Computed values

formula  space group  theory  result  observed
LaAuSb2  P4/nmm, tetragonal  r2SCAN meta-GGA  density ρ 9.070 g/cc; mean nearest-neighbour (NN) spacing 3.034 Å; length of lattice vector a 4.447 Å; c-axis lattice parameter 10.73 Å; mean bond length between the Au site and its 4 nearest neighbours 2.855 Å  a = 4.434, c = 10.472 Å (tetragonal ZrCuSi2 type, powder XRD)
Ir2RhZn  I-4m2, tetragonal  r2SCAN meta-GGA  density ρ 16.59 g/cc; mean nearest-neighbour (NN) spacing 2.687 Å; length of lattice vector a 3.830 Å; c-axis lattice parameter 7.542 Å; mean bond length between the Zn site and its 12 nearest neighbours 2.694 Å  -
VMo5Ge2  P-4m2, tetragonal  r2SCAN meta-GGA  density ρ 9.536 g/cc; mean nearest-neighbour (NN) spacing 2.511 Å; length of lattice vector a 4.926 Å; c-axis lattice parameter 4.851 Å; mean bond length between the V site and its 14 nearest neighbours 2.848 Å  -
Ge3SeTe2  Immm, orthorhombic  r2SCAN meta-GGA  density ρ 6.081 g/cc; mean nearest-neighbour (NN) spacing 2.891 Å; length of lattice vector a 4.141 Å; lattice constant b 5.871 Å; c-axis lattice parameter 12.40 Å; mean bond length between the Ge site and its 6 nearest neighbours 2.930 Å  -
GeHfO3  R3m, rhombohedral  r2SCAN meta-GGA  density ρ 7.139 g/cc; mean nearest-neighbour (NN) spacing 1.983 Å; length of lattice vector a 5.762 Å; c-axis lattice parameter 7.258 Å; mean bond length between the Ge site and its 3 nearest neighbours 1.977 Å  -
NiRhPt4Al6  I4/mmm, tetragonal  r2SCAN meta-GGA  density ρ 10.92 g/cc; mean nearest-neighbour (NN) spacing 2.547 Å; length of lattice vector a 4.038 Å; c-axis lattice parameter 20.58 Å; mean bond length between the Ni site and its 8 nearest neighbours 2.553 Å  -
Ga2SbN2As  P3m1, trigonal  r2SCAN meta-GGA  density ρ 5.851 g/cc; mean nearest-neighbour (NN) spacing 2.138 Å; length of lattice vector a 3.797 Å; c-axis lattice parameter 8.276 Å; mean bond length between the Sb site and its 4 nearest neighbours 2.183 Å  -
CaZrB4  P6/mmm, hexagonal  r2SCAN meta-GGA  density ρ 4.306 g/cc; mean nearest-neighbour (NN) spacing 2.115 Å; length of lattice vector a 3.199 Å; c-axis lattice parameter 7.595 Å; mean bond length between the Zr site and its 12 nearest neighbours 2.537 Å  -
LiCaRuGa3  R3m, rhombohedral  r2SCAN meta-GGA  density ρ 5.645 g/cc; mean nearest-neighbour (NN) spacing 2.700 Å; mean bond length at the Ca site for 16-fold coordination 3.147 Å; mean bond length at the Li site for 16-fold coordination 3.145 Å  -
Ti2NbTe2  I4/mmm, tetragonal  rVV10  density ρ 6.494 g/cc; mean nearest-neighbour (NN) spacing 2.881 Å; length of lattice vector a 3.527 Å; c-axis lattice parameter 18.24 Å; mean bond length between the Ti site and its 9 nearest neighbours 2.912 Å  -
ZnC2N2S2  C2/m, monoclinic  rVV10  density ρ 2.490 g/cc; mean nearest-neighbour (NN) spacing 1.423 Å; length of lattice vector a 10.52 Å; lattice constant b 3.897 Å; c-axis lattice parameter 6.032 Å; β angle of the conventional unit cell 101.8 deg  -
B4Sb3As  P-43m  r2SCAN meta-GGA  density ρ 5.902 g/cc; mean nearest-neighbour (NN) spacing 2.180 Å; length of lattice vector a 5.143 Å; mean bond length at the As site for 4-fold coordination 2.131 Å; mean bond length at the Sb site for 4-fold coordination 2.261 Å  -
InAlPBi  P2221, orthorhombic  r2SCAN meta-GGA  density ρ 5.569 g/cc; mean nearest-neighbour (NN) spacing 2.554 Å; length of lattice vector a 6.097 Å; lattice constant b 6.151 Å; c-axis lattice parameter 6.070 Å; mean bond length between the Bi site and its 4 nearest neighbours 2.772 Å  -
CdAl2S4  R-3m  r²SCAN+D3(BJ)  density ρ 3.287 g/cc; mean nearest-neighbour (NN) spacing 2.274 Å; length of lattice vector a 3.734 Å; c-axis lattice parameter 36.98 Å; mean bond length between the Cd site and its 6 nearest neighbours 2.622 Å  CdAl2S4 (thiogallate, I-4): density 3.06 g/cm³
CdMg2S3  Cc, monoclinic  r2SCAN meta-GGA  density ρ 3.026 g/cc; mean nearest-neighbour (NN) spacing 2.464 Å; length of lattice vector a 7.016 Å; lattice constant b 12.16 Å; c-axis lattice parameter 7.021 Å; β angle of the conventional unit cell 109.5 deg  -
Hg2ZnSSe2  Cm, monoclinic  r2SCAN meta-GGA  density ρ 7.042 g/cc; mean nearest-neighbour (NN) spacing 2.468 Å; mean bond length at the Hg site for 4-fold coordination 2.639 Å  -